We ran hybrid DFT (HSE06) on HfMoGa (Imma) and found that its near-Fermi-level density of states (DOS, window half-width ≈ 0.2 eV) is 0.548 states/eV per atom.

When ScPt (Cmcm) is calculated with hybrid DFT (HSE06), the near-Fermi-level density of states (DOS, window half-width ≈ 0.2 eV) is 0.526 states/eV per atom and the Fermi velocity averaged over the Fermi surface is 5.132 10⁵ m/s.

We ran SG4 on NbCo4Al (F-43m) (+1.5% uniaxial strain along [001], other dimensions held) and found that its near-Fermi-level density of states (DOS, window half-width ≈ 0.2 eV) is 1.247 states/eV per atom, its total energy per atom referenced to zero strain is 2.590 meV atom⁻¹ and its axial stress under uniaxial loading (tensile positive) is 4.963 GPa.

When MgHfPt4Zn2 (P4/mmm) (on the lattice of MgHfRh4Zn2) is calculated with GAM, the near-Fermi-level density of states (DOS, window half-width ≈ 0.2 eV) is 0.533 states/eV per atom.

When WRuCoNi (Pmmm) ((001) in-plane biaxial strain of +3%) is calculated with r2SCAN+rVV10, the near-Fermi-level density of states (DOS, window half-width ≈ 0.2 eV) is 0.685 states/eV per atom, the Fermi velocity averaged over the Fermi surface is 3.541 10⁵ m/s, the spin polarization near EF is 23.97 %, the largest atomic spin magnetic moment is 1.377 Bohr magnetons, the total energy per atom referenced to zero strain is 27.97 meV atom⁻¹ and the mean in-plane stress σ∥ (positive = tensile) is 10.83 GPa.

Experimentally, CoFe0.5Al0.5 (Pm-3m) has an ordered moment of 2.68 μB (film, 10 nm, for Fe, 300 K, XMCD sum rules). When Co2FeAl (Fm-3m) (-1% biaxial strain in the (001) plane) is calculated with DFT (LDA), the near-Fermi-level density of states (DOS, window half-width ≈ 0.2 eV) is 0.504 states/eV per atom, the Fermi velocity averaged over the Fermi surface is 3.766 10⁵ m/s, the spin polarization near EF is -12.05 %, the largest atomic spin magnetic moment is 2.538 Bohr magnetons, the total energy per atom referenced to zero strain is 2.011 meV atom⁻¹ and the mean in-plane stress σ∥ (positive = tensile) is -3.023 GPa.

We ran r2SCAN+D3(BJ)-ATM on TiZrSn2Sb2 (P4mm) and found that its near-Fermi-level density of states (DOS, window half-width ≈ 0.2 eV) is 0.446 states/eV per atom.

We ran r2SCAN+rVV10 on RuCoGa2 (P4/mmm) and found that its near-Fermi-level density of states (DOS, window half-width ≈ 0.2 eV) is 0.369 states/eV per atom and its Fermi velocity averaged over the Fermi surface is 5.754 10⁵ m/s.

We ran WC on Sc2HfTe4 (Cmmm) ((001) in-plane biaxial strain of -1%) and found that its near-Fermi-level density of states (DOS, window half-width ≈ 0.2 eV) is 0.601 states/eV per atom.

We ran DFT (LDA) on HfIrGa5 (P4/mmm) and found that its near-Fermi-level density of states (DOS, window half-width ≈ 0.2 eV) is 0.375 states/eV per atom.

We ran r2SCAN+SOC on Pt3Au2 (R-3m) and found that its near-Fermi-level density of states (DOS, window half-width ≈ 0.2 eV) is 0.868 states/eV per atom.

When Y2CuIn (P4/mmm) is calculated with BEEF-vdW, the near-Fermi-level density of states (DOS, window half-width ≈ 0.2 eV) is 0.899 states/eV per atom.